{"compound": "AsPSnZn", "space_group": "No. 25", "method": "revPBE+D3(BJ)", "atomic volume [Å³/atom]": 23.3}
{"compound": "ZnBi2PbO6", "space_group": "R3", "method": "MACE-MPA-0 (machine-learned potential)", "atomic volume [Å³/atom]": 14.7}
{"compound": "Mg2CdSn5Se8", "space_group": "Pm", "system": "+1.6% biaxial strain in the (001) plane", "method": "rev-vdW-DF2", "atomic volume [Å³/atom]": 28.3}
{"compound": "scandium aluminate", "space_group": "No. 161", "system": "-1% uniaxial strain along [1-100]", "method": "rigid-ion Morse (force field)", "atomic volume [Å³/atom]": 10.0, "expt.": "unstrained ScAlO3 (Pnma): volume = 9.30 Å³/atom (diffraction)"}
{"compound": "ordered In0.5Ga0.5O", "space_group": "No. 160", "method": "SevenNet-0+D3(BJ) (machine-learned potential)", "atomic volume [Å³/atom]": 14.2}
{"compound": "O9SnSr3Ti2", "space_group": "No. 123", "system": "-2.4% uniaxial strain along [100]", "method": "rigid-ion Morse (force field)", "atomic volume [Å³/atom]": 12.4}
{"compound": "As2In4PSb", "space_group": "No. 160", "method": "GFN1-xTB (tight binding)", "atomic volume [Å³/atom]": 29.1}
{"compound": "3C-aluminum nitride", "method": "DFT-PBE", "atomic volume [Å³/atom]": 10.6, "expt.": "AlN (P63mc): volume = 10.43 Å³/atom (diffraction)"}
{"compound": "tin", "space_group": "No. 225", "method": "DFT-PBE", "atomic volume [Å³/atom]": 27.8, "expt.": "Sn (I41/amd): volume = 27.06 Å³/atom (298 K, diffraction)"}
{"compound": "BaO2SSn", "space_group": "No. 123", "method": "DFT-r2SCAN", "atomic volume [Å³/atom]": 18.0}
{"compound": "As2Ni2Sr", "space_group": "No. 129", "method": "DFT-PBEsol", "atomic volume [Å³/atom]": 16.8}
{"compound": "MgO8Ti4", "space_group": "No. 166", "system": "+1.5% biaxial strain in the (0001) plane", "method": "DFT-PBEsol", "atomic volume [Å³/atom]": 11.3}
{"compound": "Pb3NbPO8", "space_group": "R3m", "method": "rev-vdW-DF2", "atomic volume [Å³/atom]": 15.0}
{"compound": "Cr3Si", "space_group": "Pm-3n", "system": "+1% biaxial strain in the (110) plane", "method": "PET-OMat-S (machine-learned potential)", "atomic volume [Å³/atom]": 11.7, "expt.": "unstrained Cr3Si (Pm-3n): volume = 11.81 Å³/atom (diffraction)"}
{"compound": "F3Pd4S5", "space_group": "No. 44", "system": "at 12 GPa", "method": "DFT-PBEsol", "atomic volume [Å³/atom]": 14.9}
{"compound": "Au2Ba", "space_group": "No. 191", "method": "DFT-r2SCAN", "atomic volume [Å³/atom]": 28.3, "expt.": "volume = 27.44 Å³/atom (diffraction)"}
{"compound": "TaRuCoAl", "space_group": "P4mm", "system": "at 6 GPa", "method": "DFT-PBE", "atomic volume [Å³/atom]": 13.7}
{"compound": "Na3As-type potassium arsenide", "space_group": "No. 194", "method": "DFT (LDA)", "atomic volume [Å³/atom]": 34.0, "expt.": "volume = 36.99 Å³/atom (diffraction)"}
{"compound": "Al3As2B3N4", "space_group": "No. 8", "method": "PET-OMAD-S (machine-learned potential)", "atomic volume [Å³/atom]": 14.0}
{"compound": "AlGa2In2N5", "space_group": "No. 160", "method": "SevenNet-0 (machine-learned potential)", "atomic volume [Å³/atom]": 10.9}
{"compound": "AlGa2O6Sc", "space_group": "No. 8", "system": "+1.5% biaxial strain in the (100) plane", "method": "MACE-MPA-0 (machine-learned potential)", "atomic volume [Å³/atom]": 10.9}
{"compound": "Al2AsInP4", "space_group": "No. 156", "method": "PET-MAD-S 1.6 (machine-learned potential)", "atomic volume [Å³/atom]": 22.2}
{"compound": "Co2GeHfSi4", "space_group": "No. 6", "method": "DFT-PBE", "atomic volume [Å³/atom]": 14.9}
{"compound": "Bi2Sb2Se3Te3", "space_group": "No. 160", "system": "-2% uniaxial strain along [1-100]", "method": "SevenNet-l3i5+D3(BJ) (machine-learned potential)", "atomic volume [Å³/atom]": 29.5}